GGA-PBEsol gives SiSn (R3m) a density of electronic states g(E) within roughly 0.2 eV on either side of the Fermi level of 0.179 states/eV per atom.
GGA-PBEsol gives intermetallic TaWCu6 (P-6m2) a density of electronic states g(E) within roughly 0.2 eV on either side of the Fermi level of 0.762 states/eV per atom.
GGA-PBE predicts that Ag5CuSn2 (Pm) (+1% uniaxial strain along [100]) has a density of electronic states g(E) within roughly 0.2 eV on either side of the Fermi level of 0.270 states/eV per atom.
Experiment gives InAs (F-43m) a shear modulus of 29.5 GPa (isotropic average of measured elastic constants), a Young's modulus of 76 GPa (polycrystal) and a Poisson's ratio of 0.3. revTPSS gives B1 InAs a density of electronic states g(E) within roughly 0.2 eV on either side of the Fermi level of 0.560 states/eV per atom, an avg. Fermi velocity vF of 8.150 10⁵ m/s, a Hill-averaged shear modulus GH of 27.08 GPa, an aggregate Young's modulus Y (VRH) of 72.28 GPa, an energy relative to zinc blende of 105.9 meV atom⁻¹ and a ν (Hill average) of 0.335.
r²SCAN gives NbSiC2 (P3m1) a density of electronic states g(E) within roughly 0.2 eV on either side of the Fermi level of 0.209 states/eV per atom.
In the lab, Fe (Im-3m) shows a shear modulus of 81.6 GPa (293 K, soft), a Young's modulus of 207 GPa (α, bcc, 298 K) and a C11 of 231.4 GPa (α, single crystal). r²SCAN predicts that ferrite (Fe) has a density of electronic states g(E) within roughly 0.2 eV on either side of the Fermi level of 0.737 states/eV per atom, an avg. Fermi velocity vF of 4.565 10⁵ m/s, a spin polarization near EF of -66.38 %, a Hill-averaged shear modulus GH of 68.89 GPa, an aggregate Young's modulus Y (VRH) of 182.7 GPa and an elastic stiffness constant C11 of 221.3 GPa.
GGA-PBE predicts that Heusler Ni2MgIn has a density of electronic states g(E) within roughly 0.2 eV on either side of the Fermi level of 0.611 states/eV per atom, an avg. Fermi velocity vF of 5.685 10⁵ m/s, a direction-averaged ωp of 6.459 eV and an orientation-averaged ρλ product of 7.681 10⁻¹⁶ Ω m².
r²SCAN gives barium strontium mercury arsenide (BaSrHgAs2) (P3m1) (remark: doubtful) a density of electronic states g(E) within roughly 0.2 eV on either side of the Fermi level of 0.088 states/eV per atom.